Mn₂As (P4/nmm), +1% axial strain in the [100] direction; r2SCAN meta-GGA; volume: 15.7 Å³ per atom [lab value: unstrained Mn2As (P4/nmm): volume 14.86 Å³/atom (diffraction)]